Simulation summary

orthorhombic NdFe₆Ga₆ [Immm] by r2SCAN meta-GGA => B0 111 GPa
delafossite CuGaO₂ [R-3m] by r2SCAN+U => B0 172 GPa; vs experiment: bulk modulus 202 GPa (delafossite, powder)